DFT results

formula	symmetry	case	theory	remark	result	experiment
rhombohedral zinc (Zn)	#166	substitutional Cd atom (site 1 of 2), 8.33% Cd	r2SCAN+SOC	doubtful: the result may owe much to the strain of another method's geometry	density of states within about 0.4 eV of the Fermi level 0.192 states/eV per atom	-
trigonal Ag$_3$Rh$_2$Mg$_4$	#164	(10$\bar{1}$0) slab, 15.4 Å film	r²SCAN	-	density of states within about 0.2 eV of the Fermi level 0.361 states/eV per atom	-
tetragonal MgBa$_5$	#123	(110) slab, 6.1 Å film	HISS	doubtful: it includes the strain energy of another functional's geometry	surface energy 0.29 J/m2	-
tetragonal GaTlLi$_2$Se$_4$	#82	neutral missing Ga atom, 64-atom cell	r2SCAN+D4	-	net spin moment of the cell 1 μB; largest spin moment on one atom 0.192 μB	-
orthorhombic Hf$_4$N	#65	-	r²SCAN	-	density 13.04 g/cm³; mean distance to the nearest neighbour 2.228 Å; lattice constant a 7.478 Å; lattice constant b 7.600 Å; lattice constant c 3.261 Å; mean distance from Hf to its nearest neighbour 2.230 Å	-
tetragonal WTaN	#129	-	r2SCAN+SOC	-	density of states within about 0.4 eV of the Fermi level 0.246 states/eV per atom	-
tetragonal Zn$_4$PtY$_5$	#123	(110) slab, 5.0 Å film	r²SCAN	-	surface energy 1.20 J/m2	-
Ga$_3$Mn$_2$Ti	-	thin (100)-oriented layer, about 8 Å thick ({110} on the underlying tetragonal axes), with Sn for the outermost Ga	r²SCAN	doubtful	net moment 0.98 μB/atom	-
rock-salt InAs	Fm-3m	-	LDA	-	density of states within about 0.4 eV of the Fermi level 0.543 states/eV per atom	-
orthorhombic CdAg$_2$SiSe$_2$Te$_2$	#42	(110) slab, 12.1 Å film	HSE06	doubtful: the cells may differ in a second way, such as a distortion that only some of them made, so their differences needn't come from the stated change	theoretical band gap 1.65 eV	-
triclinic Al$_2$Fe$_3$Si$_3$	#2	-	HSE06	-	theoretical widest gap near the Fermi level 0.997 eV; theoretical gap between filled and empty levels 0.997 eV	band gap 0.18 eV (polycrystal, Arrhenius plot of resistivity)
orthorhombic CoZrMg	#63	(001) slab, 11.9 Å film	rVV10	-	density of states within about 0.2 eV of the Fermi level 0.890 states/eV per atom	-
monoclinic Al$_6$NiCu$_3$Co$_2$	#6	-	vdW-DF-C09	-	density of states within about 0.4 eV of the Fermi level 0.379 states/eV per atom	-
α-V2O5	Pmmn	Ir substituting for V, 1 in 8	HSE06	-	theoretical widest gap near the Fermi level 2.247 eV; theoretical gap between filled and empty levels 2.247 eV; net spin moment of the cell 2 μB; largest spin moment on one atom 0.824 μB	undoped V2O5 (orthorhombic layered (Pmmn)): optical gap 2.38 eV (optical reflectance)
HfNb2VN4	P3m1	(11-20) surface, 4.4 Å film	PBEsol+DMFT	-	largest lasting moment of a d shell in the paramagnet 0.418 μB; largest instantaneous moment of a d shell 1.782 μB; mass enhancement of the quasiparticles 1.156	-
rhombohedral CrInO$_2$	#166	-	r²SCAN	-	energy of formation -1.88 eV/atom	-
Ca2AsI	R-3m	(11-20) surface, 8.7 Å film	CHGNet 0.3.0+D3(BJ) (machine-learned potential)	-	surface energy 0.75 J/m2	-
CoPt2Al4	R-3m	-	LDA	doubtful: the average over energy may be far from the value at the Fermi level itself, and can even change the other way	density of states within about 0.2 eV of the Fermi level 0.184 states/eV per atom	-
tetragonal Sb$_2$Ga$_2$O$_4$SeS	#107	-	r²SCAN	-	hole mass (harmonic mean over directions) 0.649 m_e; highest zone-centre vibration of the computed cell 623.7 cm⁻¹	-
hexagonal CoIrRu$_2$	#187	(11$\bar{2}$0) slab, 4.0 Å film	HSEsol	-	net moment 1.35 μB/atom	-
orthorhombic MoCrAs$_2$	#26	(010) slab, 6.2 Å film	v2-sregTM	-	theoretical band gap 0.00 eV	-
trigonal Al$_2$Cr$_3$WC$_2$	#156	-	HSE06	-	theoretical band gap 0.00 eV	-
tetragonal Ga$_2$AuZr	#123	-	PBEsol	-	density of states within about 0.4 eV of the Fermi level 0.380 states/eV per atom	-
rhombohedral HgCd$_5$SSe$_5$	#146	neutral Cd interstitial, 24-atom cell, from the pure elements	LDA	doubtful: it includes the strain energy of another functional's geometry	defect formation energy 0.44 eV	-
orthorhombic Zn$_4$La	#63	(100) slab, 9.4 Å film	r2SCAN+SOC	doubtful: it includes the strain energy of another functional's geometry	surface energy 1.12 J/m2	-
Fe6Co5Pd	P-3m1	Ir substituting for Co (site 3 of 3), 1 in 15	HISS	doubtful: the cells may be in different spin or electronic states, so their differences needn't come from the stated change	density of states within about 0.4 eV of the Fermi level 0.176 states/eV per atom; spin polarisation near the Fermi level 22.86 %; net spin moment of the cell 86.94 μB; largest spin moment on one atom 3.497 μB	-
BaLaZn2Si2	P-3m1	(11-20) surface, 8.5 Å film	r²SCAN	-	density of states within about 0.2 eV of the Fermi level 0.459 states/eV per atom	-
monoclinic MoTiSi$_4$	#12	(001) slab, 7.1 Å film	PBEsol	-	density of states within about 0.2 eV of the Fermi level 0.548 states/eV per atom	-
monoclinic Sn$_2$Ge$_2$SeTe$_3$	#8	-	HSE06	-	theoretical band gap 0.46 eV	-
tetragonal VAu$_2$AgSe$_4$	#111	-	r²SCAN	doubtful: the cell and its end members may not have kept one structure	energy of mixing from Au3VSe4 and Ag3VSe4 in the P-43m structure -0.112 meV/atom	-
orthorhombic HgSr$_2$AsSb	#36	(110) slab, 8.8 Å film	MACE-MPA-0 (machine-learned potential)	-	surface energy 0.65 J/m2	-
hexagonal Bi$_2$Ge$_3$O$_9$	#176	Si substitutional on O (next to 1 Ge), 1 in 18	r2SCAN0	-	theoretical widest gap near the Fermi level 3.120 eV; theoretical gap between filled and empty levels 3.120 eV	-